At the LDA level, a neutral Sc monovacancy in Zn₃PtSc₃Si₂ in P31m (calculated in a cell of 27 atoms) shows an electronic density of states near the Fermi level (within about 0.4 eV) of 0.457 states/eV per atom.
According to PBEsol, the (110) surface of K2LiInAs2 in Cmce (14.8 Å film) has an electron affinity of 2.97 eV.
According to r2SCAN, Ni-site Mn (site 1 of 3) in Ni₃PtFe₄ in P4/mmm (on 1 of 12 sublattice sites) has a substitution energy of 0.65 eV.
At the r2SCAN level, a two-dimensional (2D) nanosheet of TiHfS₂Se₂ in C2/m (4 monolayers) shows an electron affinity of 5.58 eV.
According to LDA, a sheet of Pt2Se3Te in C2/m (1 layer) has an E_vac − E_VBM of 5.29 eV.
At the HSE06 level, neutral antisite Ga on the As sublattice in GaBa₂AsP in Pmmn (relative to the pure elements, supercell of 30 atoms) (remark: doubtful: it includes the strain energy of another functional's geometry) shows a formation energy of 2.36 eV.
According to r2SCAN+rVV10, a (101̄0)-oriented Sn₈Co surface in P6̄2m (t_film = 6.9 Å) (remark: doubtful) has an electronic density of states near the Fermi level (within about 0.2 eV) of 0.471 states/eV per atom.
According to PBEsol, Ti-site Gd (12-fold site) in Ti₅Se₄ in I4/m (on 1 of 15 sublattice sites) has a lattice parameter a of 9.731 angstrom, a unit cell dimension c of 3.416 angstrom, an average bond length at the dopant site (12 nearest neighbors) of 2.867 angstrom and a change in average atomic volume of 2.589 %.
At the r2SCAN level, a (110)-oriented GaPtCoSc surface in F4̄3m (t_film = 6.5 Å) (remark: doubtful: it includes the strain energy of another functional's geometry) shows a surface energy per unit area of 1.62 J/m².
At the AM05 level, AlAg₈ in I4/mmm (remark: doubtful: it includes the strain energy of another functional's geometry) shows a ΔE_f of -0.04 eV/atom.
At the PBEsol level, Sn₇Si₅ in Cm shows a mass density of 4.412 g/cm³, a mean nearest-neighbour distance of 2.547 angstrom, a lattice parameter a of 11.91 angstrom, a cell parameter along the b axis of 4.292 angstrom, a unit cell dimension c of 14.30 angstrom and an angle β between the conventional lattice vectors a and c of 90.09 °.
According to PBEsol, Co₂ErGe₂ in I4/mmm has a net spin moment of 0.50 μB per atom. In experiments on it, the saturation moment per atom is 1.6 μB (in a saturating field, in the basal plane, 1.85 K, SQUID magnetisation isotherm).
At the HSE12s level, a (101̄0)-oriented Al₃RhRu₂ surface in P3̄m1 (t_film = 14.6 Å) shows a calculated energy band gap of 0.00 eV.
According to r2SCAN+SOC, a (001)-oriented AlAuS₂ surface in C2/c (t_film = 8.8 Å) has an electron affinity of 3.63 eV.
At the PBEsol level, a (001)-oriented Al₆NbTi₅ surface in Immm (t_film = 17.8 Å) shows an E_vac − E_F of 4.06 eV.
According to LDA, InLuI₆ in C2 (remark: doubtful) has an electron effective mass of 0.55 m0.
According to r2SCAN, a neutral native Si interstitial in Cu₂Ba₃Si₄ in C2/m (calculated in a cell of 27 atoms) has an electronic density of states near the Fermi level (within about 0.4 eV) of 0.401 states/eV per atom.
According to MS0, ZnInAl10 in C2/m has a reflectance R at λ = 589 nm of 91.34 %, a refractive index at 589 nm of 1.188, an extinction coefficient at 589 nm of 7.078, a refractive index at 193 nm of 0.116 and an extinction coefficient at 193 nm of 2.204.
At the HSEsol level, Ga₂Pd₃Hf in P3̄m1 shows an electronic density of states near the Fermi level (within about 0.4 eV) of 0.345 states/eV per atom.
At the LDA level, Pt3Al in I4/mcm shows an electronic density of states near the Fermi level (within about 0.4 eV) of 0.490 states/eV per atom.
According to r2SCAN+rVV10, lutetium disilicate in P2₁/m has a calculated widest gap in the density of states around E_F of 5.642 eV and a calculated gap between the highest occupied and lowest unoccupied levels of 5.642 eV. Experiment gives Lu2Si2O7 (C2/m) an optical gap of 7.15 eV (10 K, exciton peak in synchrotron VUV luminescence excitation).
According to PET-MAD-S 1.6+D3(BJ) (machine-learned potential), a (101̄0)-oriented Al₂Ga₃SbN₃As₃ surface in P31m (t_film = 5.1 Å) has a surface energy per unit area of 0.53 J/m².
According to r2SCAN, Cu4Ge2Se5S in P1 has a mass density of 5.454 g/cm³, a mean nearest-neighbour distance of 2.347 angstrom, a lattice parameter a of 6.729 angstrom, a cell parameter along the b axis of 6.752 angstrom, a unit cell dimension c of 6.757 angstrom and an average bond length from Se to its 4 closest atoms of 2.402 angstrom.
At the PBEsol+DMFT level, a (010)-oriented AlCoLa surface in C2/m (t_film = 4.4 Å) shows a largest persistent d-electron local moment in the paramagnet of 0.146 μ_B, a maximum equal-time d-shell moment of 1.371 μ_B and a quasi-particle mass in units of the bare band mass of 1.181.
According to PET-OMat-S (machine-learned potential), GaInZn₂Sr in I4mm has a minimum optical phonon frequency ω_min at the Γ point (imaginary modes negative) of 30.66 1/cm.
At the r2SCAN+SOC level, a (100)-oriented Sc₂Ba₂Sb₂P surface in I4/mmm (t_film = 4.9 Å) shows an E_vac − E_F of 2.17 eV.
According to PBEsol, PbBa₇Si₄O₁₆ in Pm has a ΔE_f of -2.93 eV/atom.
According to PBEsol+DMFT, CaRh2P2 in I4/mmm has a largest persistent d-electron local moment in the paramagnet of 0.074 μ_B and a maximum equal-time d-shell moment of 1.165 μ_B.
At the LDA level, a (010)-oriented InZnBa surface in C2/m (t_film = 7.5 Å) (remark: doubtful: it includes the strain energy of another functional's geometry) shows a surface energy per unit area of 0.89 J/m².
At the PBEsol level, Zn₄Sr₂Ba in Immm shows a V/N of 28.6 A^3/atom.
According to PBEsol, a neutral N interstitial in Sc5InN6 in Pmmm (48-atom cell) has a calculated gap between the highest occupied and lowest unoccupied levels of 0.200 eV.
At the LDA level, a neutral Ni monovacancy (5-fold site) in Ga₄CuNi₃Ca₂ in P4̄m2 (calculated in a cell of 30 atoms) shows an electronic density of states near the Fermi level (within about 0.4 eV) of 0.564 states/eV per atom.